Simulation summary

At the HSE level, monoclinic Sr2MgB2O6 in C2/m shows a calculated band gap Eg of 6.59 eV. Measurements on it find an optical gap of 7.21 eV (single crystal, UV cut-off edge in transmission).